Calculated properties

Measurements on KF (Fm-3m) find an ionisation energy of 10.44 eV (photoelectric threshold).
Task: estimate the HSE06@PBE result for the (001) surface of rock salt potassium fluoride (film thickness 13.6 Å).
Answer: valence band maximum below the vacuum level 7.79 eV

Q: What does revTPSS give for orthorhombic platinum silicide (space group No. 62)?
A: The mean density of states in a window of roughly ±0.4 eV centred on E_F is 0.235 states/eV per atom.

Task: estimate the LDA result for a neutral phosphorus vacancy (site 1 of 5) in Ga2Al3P5 (space group No. 8) (supercell size: 30 atoms) (remark: doubtful).
Answer: net spin magnetisation per cell 0.000 μB and highest spin magnetic moment among all atomic sites 0.000 μB

Q: What does PBEsol give for the (100) surface of Y2Ni2Al (space group No. 71) (film thickness 4.1 Å)?
A: The E_vac − E_F is 3.45 eV.

Q: What does PBE give for the (100) surface of Au3CuSn4 (space group C2/m) (11.0 Å film)?
A: The mean density of states in a window of roughly ±0.2 eV centred on E_F is 0.516 states/eV per atom.

Task: estimate the RPBE result for the (110) surface of PtNiSi2 (space group No. 99) (film thickness 9.2 Å).
Answer: mean density of states in a window of roughly ±0.2 eV centred on E_F 0.230 states/eV per atom

Task: estimate the LDA result for a neutral Cu interstitial in NaLaOSe (space group R3m) (28-atom cell, from the pure elements) (remark: doubtful: it includes the strain energy of another functional's geometry).
Answer: E_f 2.04 eV

Task: estimate the PBE+D3(BJ) result for TiSn3Se8 (space group No. 10).
Answer: mean interlayer d-spacing 5.835 angstrom

Experiment gives the (110) surface of AlSb (F-43m) an electron affinity of 3.6 eV ((110) face, photoelectric threshold minus the band gap).
Q: What does PBE give for the (110) surface of AlSb (aluminum antimonide) (film thickness 13.2 Å)?
A: The conduction band minimum below the vacuum level is 4.12 eV.

Q: What does TPSS give for Pb3C2Ge (space group P3m1)?
A: The mean density of states in a window of roughly ±0.4 eV centred on E_F is 0.236 states/eV per atom.

As measured, CdO (Fm-3m) has a mean surface energy of 0.5 J/m² (rough surface enthalpy from heat of dissolution of powder, heat of solution calorimetry).
Task: estimate the r²SCAN+D4 result for the (110) surface of zinc blende cadmium oxide (film thickness 9.1 Å) (remark: doubtful: it includes the strain energy of another functional's geometry).
Answer: specific surface energy 0.97 J m-2

Q: What does SevenNet-0 (machine-learned potential) give for a neutral scandium vacancy in Sc2TiSiO7 (space group No. 8) (pure-element reservoirs, 33-atom supercell)?
A: The E_f is 13.21 eV.

In the lab, TaSe2 (P63/mmc) shows a work function of 5.5 eV (film, 4 layers, in-situ ultraviolet photoemission).
Q: What does optB88-vdW give for a two-dimensional (2D) nanosheet of TaSe2 (tantalum diselenide) (space group No. 194) (2 monolayers)?
A: The E_vac − E_F is 5.56 eV.

In experiments on Zr (P63/mmc), a = 3.231, c = 5.146 Å (α, hexagonal) and the density is 6.5 g/cm³ (α, hcp, 298 K).
Q: What does PBE give for hcp zirconium?
A: The lattice constant a is 3.233 angstrom, the length of lattice vector c is 5.171 angstrom, the mass per unit volume is 6.473 g/cm^3, the avg. NN distance r_NN is 3.189 angstrom and the average bond length from Zr to its 12 closest atoms is 3.211 angstrom.

Q: What does PBE give for cadmium replacing lithium in Li2BaSrF6 (space group No. 123) (25% Cd-doped)?
A: The net spin magnetisation per cell is 0.993 μB and the highest spin magnetic moment among all atomic sites is 0.177 μB.

Q: What does r²SCAN+rVV10 give for the (001) surface of SrZrO3 (strontium zirconate) (space group No. 62) (film thickness 11.5 Å)?
A: The conduction band minimum below the vacuum level is 1.78 eV.

Task: estimate the PBE result for the (010) surface of CrFeTe2 (space group Imm2) (5.7 Å film).
Answer: E_vac − E_F 4.64 eV

Q: What does PET-MAD-S 1.6 (machine-learned potential) give for Ca2Si3B (space group No. 155)?
A: The polycrystalline shear modulus in the Voigt-Reuss-Hill approximation is 37.62 GPa, the VRH-averaged elastic modulus E is 96.95 GPa, the stiffness matrix element C11 is 139.2 GPa, the stiffness matrix element C12 is 51.03 GPa, the stiffness matrix element C13 is 37.22 GPa and the stiffness matrix element C33 is 158.7 GPa.

Q: What does Stillinger-Weber (force field) give for Hg3ZnS2Te2 (space group Cm)?
A: The Debye characteristic temperature from elastic data is 180.6 K.

Task: estimate the PBEsol result for a neutral indium vacancy (10-fold site) in InTe (indium monotelluride) (space group No. 140) (supercell size: 32 atoms).
Answer: average outward displacement of the defect's nearest neighbors -0.048 angstrom and maximum host-atom displacement 0.328 angstrom

Task: estimate the SevenNet-0 (machine-learned potential) result for the (11-20) surface of NiAs-type MnSb (space group P63/mmc) (6.1 Å film).
Answer: specific surface energy 0.94 J m-2

Task: estimate the PBE result for W3Si4Ge2 (space group No. 42).
Answer: V/N 14.3 A^3/atom

Q: What does PBEsol give for a neutral carbon vacancy (site 3 of 3) in 6H-silicon carbide (supercell size: 48 atoms)?
A: The average outward displacement of the defect's nearest neighbors is 0.003 angstrom and the maximum host-atom displacement is 0.079 angstrom.

Task: estimate the WC result for the (100) surface of Ga5P2As3 (space group Imm2) (3.9 Å film).
Answer: conduction band minimum below the vacuum level 3.53 eV

Task: estimate the LDA result for a (110)-oriented film of AlCu (roughly 14 Å in thickness, outermost Al sites occupied by Ga) (remark: doubtful).
Answer: mean density of states in a window of roughly ±0.2 eV centred on E_F 0.321 states/eV per atom

In experiments on Ag (Fm-3m), the volume is 16.87 Å³/atom (diffraction).
Task: estimate the PBE result for Ag (silver) (remark: doubtful).
Answer: V/N 17.8 A^3/atom

Task: estimate the RPBE result for bismuth replacing tungsten in NbWSe3Te (space group No. 156) (site fraction 1/4) (remark: doubtful: it includes the strain energy of another functional's geometry).
Answer: substitution energy E_sub 2.97 eV

As measured, bulk PbTe (rock salt, Fm-3m) has a band gap of 0.32 eV (300 K, earlier experiment).
Task: estimate the HSE06 result for the (001) surface of rock-salt PbTe (space group Fm-3m) (19.7 Å film).
Answer: calculated energy band gap 1.54 eV

Q: What does PBEsol give for CoAg2Cu (space group No. 99)?
A: The lattice constant a is 2.711 angstrom, the length of lattice vector c is 7.527 angstrom, the mass per unit volume is 10.15 g/cm^3, the avg. NN distance r_NN is 2.579 angstrom and the minimum distance between any two atoms is 2.458 angstrom.

Q: What does PBE0@PBE give for the (11-20) surface of GaAlSb2 (space group R3m) (11.0 Å film)?
A: The valence band maximum below the vacuum level is 5.31 eV.

Task: estimate the LDA result for a two-dimensional (2D) nanosheet of 3R-molybdenum disulfide (2 monolayers).
Answer: calculated energy band gap 1.14 eV

Task: estimate the PET-MAD-S 1.6 (machine-learned potential) result for Ta2Nb4N3 (space group No. 12).
Answer: V/N 13.4 A^3/atom